Calculated properties

r2SCAN meta-GGA predicts that orthorhombic Zr2CdN (space group Cmcm) has a wavenumber of the lowest-lying optical phonon at the Brillouin zone centre (negative if imaginary) of 61.96 cm-1.

r2SCAN meta-GGA predicts that B1 InN ([110], [001] shear strain component = +6.75%) has a wavenumber of the lowest-lying optical phonon at the Brillouin zone centre (negative if imaginary) of 278.8 cm-1.

DFT (PBEsol) predicts that orthorhombic CsLi2Sb (space group Amm2) has an average volume per atom of 31.9 Å³/atom.

HSE06 hybrid DFT gives anatase (TiO2) (+2% isotropic strain within the (100) plane) a calculated minimum direct energy gap of 3.931 eV. Measurements on unstrained TiO2 (anatase, I41/amd) find a smallest direct gap of 3.5 eV.

PET-OMat-S (machine-learned potential) gives rhombohedral Hg2Zn3S3Se2 (space group R3m) a wavenumber of the lowest-lying optical phonon at the Brillouin zone centre (negative if imaginary) of 22.66 cm-1, a lattice thermal conductivity at 300 K, averaged over x, y and z of 1.101 W m⁻¹ K⁻¹, a phonon thermal conductivity κ_ph in the plane normal to c at 300 K of 1.395 W m⁻¹ K⁻¹, a c-axis phonon thermal conductivity κ_ph at T = 300 K of 0.511 W m⁻¹ K⁻¹ and an isotropic average of the lattice thermal conductivity tensor at 300 K in the absence of isotopic disorder of 1.114 W m⁻¹ K⁻¹.

r2SCAN meta-GGA predicts that SnSeTe (space group P63mc) (on the lattice of TiSeTe) has an electronic DOS in a window of about ±0.2 eV centered on the Fermi energy of 0.473 states/eV per atom.

HSE06 hybrid DFT predicts that tetragonal Sc2S (space group P4/nmm) has a ΔH_f of -1.38 eV per atom.

DFT-LDA predicts that LiMgAgTe2 (space group I-4m2) has a ΔH_f of -0.49 eV per atom.

HSE06 hybrid DFT gives CsRbNa2Ti2O6 (space group Amm2) a ΔH_f of -2.51 eV per atom.

r2SCAN meta-GGA gives ScIr2Ga (space group Fm-3m) (-2% biaxial strain in the (110) plane) a ρ_calc of 14.17 g/cm^3, a mean distance to the closest neighbouring atom of 2.634 angstrom, a smallest first-neighbour distance of iridium of 2.632 angstrom, a distance from iridium to the furthest atom in its first coordination sphere of 2.706 angstrom and a lattice strain Δd/d_0 of the (110) planes of 1.564 %.

r2SCAN meta-GGA predicts that C54 TiSi2 (+1.2% [001] uniaxial strain) has a lattice parameter a of 4.762 angstrom, a b-axis lattice constant of 8.213 angstrom, a c-axis lattice parameter of 8.635 angstrom, a ρ_calc of 4.093 g/cm^3, a mean distance to the closest neighbouring atom of 2.549 angstrom and a smallest first-neighbour distance of titanium of 2.570 angstrom. In the lab, TiSi2 (Fddd) shows a = 4.8, b = 8.268, c = 8.552 Å (diffraction, on the paper's own axes). In the lab, unstrained TiSi2 (Fddd) shows a density of 4.07 g/cm³.

HISS predicts that rhombohedral Cd3S2Te (space group R3m) has a calculated E_g of 1.15 eV.

DFT (PBEsol) gives orthorhombic MnCo2Sn3 (space group Cmmm) (+2% isotropic strain within the (100) plane) an electronic DOS in a window of about ±0.2 eV centered on the Fermi energy of 0.627 states/eV per atom, a spin polarisation near the Fermi level of -26.19 %, a maximum local spin moment of 2.600 Bohr magnetons, a strain energy E_s of 10.04 meV atom⁻¹ and an average in-plane stress (σ_xx + σ_yy)/2 (tensile > 0) of 4.777 GPa.

optB88-vdW predicts that tetragonal Ta2V (space group P4/nmm) has a calculated E_g of 0.00 eV.

rSCAN predicts that tetragonal NiRh2Ga3 (space group P4/mmm) (keeping the IrRh2Ga3 lattice) has an electronic DOS in a window of about ±0.2 eV centered on the Fermi energy of 0.525 states/eV per atom.

DFT (PBEsol) gives orthorhombic Ta3NbCo2 (space group Fmm2) (remark: without LO-TO splitting) a highest phonon wavenumber at q = 0 (without LO–TO splitting) of 330 cm-1.